{"formula": "tetragonal HfTiZr₂O₈", "sg": "I-42m, No. 121", "case": "uniaxial strain ∥ [001]: +1.5%", "xc": "DFT (PBE)", "directionally averaged hole effective mass (harmonic mean) [m_0]": 1.690, "total energy per atom referenced to zero strain [meV per atom]": 1.754, "uniaxial stress σ (positive in tension) [GPa]": 3.547}
{"formula": "delta′-Ti₂N", "xc": "SevenNet-l3i5 (machine-learned potential)", "volume per atom [Å³/atom]": 12.8, "measured": "volume 12.58 Å³/atom (diffraction)"}
{"formula": "tetragonal CrTi₃ZrN₅", "sg": "I4mm, No. 107", "xc": "DFT (PBEsol)", "E_f [eV/atom]": -1.59}
{"formula": "hexagonal Ni₂In", "sg": "P6₃/mmc, No. 194", "case": "under 4 GPa", "xc": "DFT (PBE)", "volume change [%]": -2.799}
{"formula": "orthorhombic BaTiO₃", "sg": "C222₁, No. 20", "case": "(001) plane strained biaxially by +0.8%", "xc": "DFT (PBEsol)", "distance from Ba to its farthest first-shell neighbor [Å]": 3.027, "lattice strain perpendicular to the (001) planes [%]": -0.362}
{"formula": "orthorhombic SnGe₉", "sg": "Imm2, No. 44", "xc": "PET-OMat-S (machine-learned potential)", "E_f [eV/atom]": 0.02}
{"formula": "hexagonal GeHfO₄", "sg": "P-6m2, No. 187", "xc": "SevenNet-0 (machine-learned potential)", "volume per atom [Å³/atom]": 25.6, "measured": "GeHfO4 (I41/a): volume 10.34 Å³/atom (diffraction)"}
{"formula": "orthorhombic Ba₅Ti₄VO₁₅", "sg": "Cmmm, No. 65", "xc": "r2SCAN meta-GGA", "maximum site-projected spin moment [μB]": 1.000}
{"formula": "hexagonal MoSeTe", "sg": "P-6m2, No. 187", "case": "biaxially strained by +1.5% in the (0001) plane, cell otherwise fixed", "xc": "HSE06 hybrid DFT", "theoretical lowest direct band-gap energy E_dir [eV]": 0.883}
{"formula": "half-Heusler ZrCoAs", "xc": "WC", "directionally averaged hole effective mass (harmonic mean) [m_0]": 1.193, "polycrystalline shear modulus in the Voigt-Reuss-Hill approximation [GPa]": 88.51, "E_VRH [GPa]": 225.6, "second-order elastic constant C11 [GPa]": 296.8, "second-order elastic constant C12 [GPa]": 101.8}
{"formula": "Cr4ZnSiC2", "sg": "P-6m2", "xc": "DFT-LDA", "density of states within about 0.2 eV of the Fermi energy [states/eV per atom]": 0.689}
{"formula": "hexagonal SiGe", "sg": "P6₃/mmc, No. 194", "case": "uniaxial strain ∥ [11-20]: +1.2%", "xc": "DFT (PBEsol)", "total energy per atom referenced to zero strain [meV per atom]": 1.338, "uniaxial stress σ (positive in tension) [GPa]": 1.691}
{"formula": "orthorhombic BaCa₂Bi₂", "sg": "Cmc2₁, No. 36", "xc": "DFT (PBEsol)", "E_f [eV/atom]": -0.94}
{"formula": "orthorhombic B₄P₂AsSb", "sg": "Pmm2, No. 25", "case": "uniaxial strain ∥ [001]: +1%", "xc": "DFT-LDA", "total energy per atom referenced to zero strain [meV per atom]": 1.032, "uniaxial stress σ (positive in tension) [GPa]": 2.648}
{"formula": "Ga2S2Se", "sg": "P-3m1", "case": "at 1 GPa", "xc": "RPBE", "theoretical energy band gap [eV]": 0.00}
{"formula": "trigonal Rb₂Co₂Si₂O₇", "sg": "P-31m, No. 162", "xc": "r2SCAN meta-GGA", "theoretical E_g sampled on the k-grid (possibly larger than the full-zone gap, set to 0 when less than 0.1 eV) [eV]": 0.14}